With DFT-PBEsol, we obtain for Cu3Mo2Pt6W [Cmmm] a density of states N(E) averaged over approximately E_F ± 0.4 eV of 0.541 states/eV per atom.
Calculations on Mo7W5 [P2/m] (+1% (001) biaxial strain) with DFT (LDA) (remark: doubtful) yield a density of states N(E) averaged over approximately E_F ± 0.4 eV of 0.583 states/eV per atom.
With DFT (r2SCAN), we obtain for Mo2NbW5 [I4/mmm] a density of states N(E) averaged over approximately E_F ± 0.4 eV of 0.418 states/eV per atom.
Calculations on NiPd [Cmcm] (ferromagnetic (100) planes stacked antiferromagnetically) with DFT (r2SCAN) yield a density of states N(E) averaged over approximately E_F ± 0.4 eV of 1.471 states/eV per atom, a maximum spin magnetic moment on a single atom of 0.861 μB and a total energy relative to the FM-initialised calculation of 41.24 meV per Ni atom.
Calculations on NbSi4Ti [C2/m] (+3% biaxial (001) strain at constant perpendicular cell length) with MGGAC yield a density of states N(E) averaged over approximately E_F ± 0.4 eV of 0.407 states/eV per atom.
Calculations on C6Ge3Ta2Ti [P3m1] (lattice fixed to that of Ta2TiSi3C6) with DFT (r2SCAN) yield a density of states N(E) averaged over approximately E_F ± 0.4 eV of 0.281 states/eV per atom.
Calculations on C4Mo2NbSi [P3m1] (P3m1 ordering, 30% unlike pairs) with DFT-PBEsol yield a density of states N(E) averaged over approximately E_F ± 0.4 eV of 0.527 states/eV per atom and an energy measured from that of the P3m1 ordering with an unlike-pair fraction of 20% of 16.15 meV per atom.
With DFT-PBEsol, we obtain for Ga3Np [P4/mmm] (uniaxial [110] strain of +0.75%) (remark: not the ground state) a density of states N(E) averaged over approximately E_F ± 0.4 eV of 1.718 states/eV per atom, a maximum spin magnetic moment on a single atom of 3.324 μB, a strain-induced change in total energy of 0.433 meV per atom and an axial stress under uniaxial loading (tensile positive) of 1.059 GPa. As measured, unstrained Ga3Np (Pm-3m) has an ordered moment of 1.56 μB (polycrystal, for Np, 237Np Mössbauer hyperfine field).
With TM, we obtain for Hf3WS6Se2 [C2/m] a density of states N(E) averaged over approximately E_F ± 0.4 eV of 0.350 states/eV per atom.
Calculations on AlRu6Ti5 [Immm] with r2SCAN+rVV10 yield a density of states N(E) averaged over approximately E_F ± 0.4 eV of 0.309 states/eV per atom.
With DFT (r2SCAN), we obtain for Ir3SnY3 [Cmcm] (lattice fixed to that of Y3Co3Sn) a density of states N(E) averaged over approximately E_F ± 0.4 eV of 0.605 states/eV per atom.
With GFN1-xTB (tight binding), we obtain for Ta2Si5C7 [R3m] a density of states N(E) averaged over approximately E_F ± 0.4 eV of 0.306 states/eV per atom.
With SCAN, we obtain for HfFe6Ge6 [P6/mmm] (-0.8% biaxial strain in the (10-10) plane) a density of states N(E) averaged over approximately E_F ± 0.4 eV of 0.513 states/eV per atom, a spin polarisation of the electronic states near the Fermi level of -14.09 % and a maximum spin magnetic moment on a single atom of 2.287 μB. Experimentally, unstrained HfFe6Ge6 (P6/mmm) has an ordered moment of 1.9 μB (for Fe, powder neutron diffraction at low temperature).
With DFT (LDA), we obtain for Sn3Sb2Se6 [P-31m] (+1.5% shear strain between [11-20] and [0001]) a density of states N(E) averaged over approximately E_F ± 0.4 eV of 0.147 states/eV per atom.
With DFT (r2SCAN), we obtain for IrPtRh4Ni2Al8 [Imm2] (-3% uniaxial strain along [001]) a density of states N(E) averaged over approximately E_F ± 0.4 eV of 0.417 states/eV per atom, a strain-induced change in total energy of 5.261 meV per atom and an axial stress under uniaxial loading (tensile positive) of -0.022 GPa.
With DFT (r2SCAN), we obtain for Ti6CrNi5 [Cmmm] a density of states N(E) averaged over approximately E_F ± 0.4 eV of 1.155 states/eV per atom.
Calculations on B4C2CoIr3La2 [P-4m2] with DFT (r2SCAN) yield a density of states N(E) averaged over approximately E_F ± 0.4 eV of 0.549 states/eV per atom and an energy relative to the C222 ordering of -2.612 meV per atom.
Calculations on In3O2Y9 [P-3m1] (sheared by +5.4% between the [11-20] and [1-100] axes) with DFT (r2SCAN) yield a density of states N(E) averaged over approximately E_F ± 0.4 eV of 0.790 states/eV per atom, a strain-induced change in total energy of 8.998 meV per atom and a τ_shear of 2.254 GPa.
Calculations on In5AlN3Sb3 [Amm2] with HSE03 yield a density of states N(E) averaged over approximately E_F ± 0.4 eV of 0.263 states/eV per atom.
Calculations on alpha-C2SiTi3 (under 3 GPa) with hybrid DFT (HSE06) yield a density of states N(E) averaged over approximately E_F ± 0.4 eV of 0.248 states/eV per atom.
Calculations on ordered Ta1.75Nb0.25C [Pm] with DFT-PBEsol yield a density of states N(E) averaged over approximately E_F ± 0.4 eV of 0.280 states/eV per atom.
Calculations on MoNbReSe8W [Pmm2] (+1.5% (010) biaxial strain) with rVV10 yield a density of states N(E) averaged over approximately E_F ± 0.4 eV of 0.465 states/eV per atom, a strain-induced change in total energy of 5.013 meV per atom and a half-trace of the in-plane stress tensor (compression negative) of 2.523 GPa.
Calculations on TaTiNb16 [C2/m] with rev-vdW-DF2 yield a density of states N(E) averaged over approximately E_F ± 0.4 eV of 1.465 states/eV per atom.
With MS-B86bl, we obtain for ordered Ca2Ir2GaSi0.5Ge0.5 [I4mm] a density of states N(E) averaged over approximately E_F ± 0.4 eV of 0.409 states/eV per atom.
Calculations on AlGa2Te4 [Aem2] with MVS yield a density of states N(E) averaged over approximately E_F ± 0.4 eV of 0.210 states/eV per atom.
Calculations on CuInPdZr [P-43m] with mBEEF yield a density of states N(E) averaged over approximately E_F ± 0.4 eV of 0.389 states/eV per atom.
With DFT-PBEsol, we obtain for TiMoTaC3 [C2/c] a density of states N(E) averaged over approximately E_F ± 0.4 eV of 0.388 states/eV per atom and an energy relative to the Imm2 ordering of -0.396 meV per atom.
Calculations on AgS4SnTi [Imma] (uniaxial [001] strain of +1%) with DFT (r2SCAN) yield a density of states N(E) averaged over approximately E_F ± 0.4 eV of 0.305 states/eV per atom, a strain-induced change in total energy of 0.341 meV per atom and an axial stress under uniaxial loading (tensile positive) of 0.537 GPa.
With DFT-PBEsol, we obtain for Ag3Mn3S8V [R-3m] (+0.75% (0001) biaxial strain) a density of states N(E) averaged over approximately E_F ± 0.4 eV of 0.563 states/eV per atom, a spin polarisation of the electronic states near the Fermi level of 17.12 %, a maximum spin magnetic moment on a single atom of 3.216 μB, a strain-induced change in total energy of 0.313 meV per atom and a half-trace of the in-plane stress tensor (compression negative) of 0.421 GPa.
Calculations on CoGdPbSi2 [Aem2] with DFT (r2SCAN) yield a density of states N(E) averaged over approximately E_F ± 0.4 eV of 0.373 states/eV per atom, a spin polarisation of the electronic states near the Fermi level of -0.26 % and a maximum spin magnetic moment on a single atom of 6.796 μB.
With DFT-PBEsol, we obtain for BaBiO6Pt [P-31c] (remark: doubtful: the average over energy may be far from the value at the Fermi level itself, and can even change the other way) a density of states N(E) averaged over approximately E_F ± 0.4 eV of 0.622 states/eV per atom.
Calculations on MnN3Sr3 [P63/m] with DFT (r2SCAN) yield a density of states N(E) averaged over approximately E_F ± 0.4 eV of 0.406 states/eV per atom, a spin polarisation of the electronic states near the Fermi level of 64.47 % and a maximum spin magnetic moment on a single atom of 1.402 μB.